compound & space group & system & functional & remark & result & measured \\
\hline
AlZn$_2$Pt$_4$La & R$\bar{3}$m & (10$\bar{1}$0) face, d$_{slab}$ = 4.9 Å & PET-MAD-S 1.6 (machine-learned potential) & - & E$_{surf}$ 1.39 J m-2 & - \\
SrLaTi2O6 & I-42m & neutral La vacancy, 40-atom cell & v2-sregTM & doubtful: the average over energy may be far from the value at the Fermi level itself, and can even change the other way & density of states within about 0.4 eV of the Fermi energy 0.179 states/eV per atom & - \\
W$_3$NbTa$_2$ & C2/m & Mo$_\text{Ta}$ (site 2 of 3), 1 out of 12 & rMS-RPBEl & - & density of states within about 0.4 eV of the Fermi energy 0.662 states/eV per atom & - \\
fergusonite NbLuO$_4$ & - & P$_\text{O}$ (4-fold site), 3.12% P doping & HSE06 & - & calculated largest energy gap near the Fermi level 1.819 eV; calculated energy gap between occupied and unoccupied states 1.819 eV; net μ$_{spin}$ per cell 1 μ_B; maximum spin magnetic moment on a single atom 0.416 μ_B & - \\
Zn$_3$Cd$_5$Se$_2$Te$_6$ & R3m & V$_\text{Cd}^{0}$ (site 4 of 5), 48-atom supercell, elemental reference states & SCAN+rVV10 & doubtful: it includes the strain energy of another functional's geometry & energy of formation 2.52 eV & - \\
PbIn$_2$CaBr$_6$ & R3 & - & PBEsol & - & hole effective mass (harmonic mean over directions) 2.642 m₀; VRH shear modulus G 4.84 GPa; aggregate Young's modulus Y (VRH) 13.46 GPa; elastic stiffness constant C$_{11}$ 30.90 GPa; elastic stiffness constant C$_{12}$ 22.88 GPa; elastic stiffness constant C$_{13}$ 17.41 GPa & - \\
Ga$_7$Zn$_2$Ca$_2$Sr & R$\bar{3}$m & - & PET-OMat-S (machine-learned potential) & - & formation energy from the elements -0.37 eV atom⁻¹ & - \\
YbPb & P4/mmm & - & r2SCAN & - & lattice parameter a 3.560 Å; c lattice constant 4.469 Å & a = 3.596, c = 4.443 Å (diffraction) \\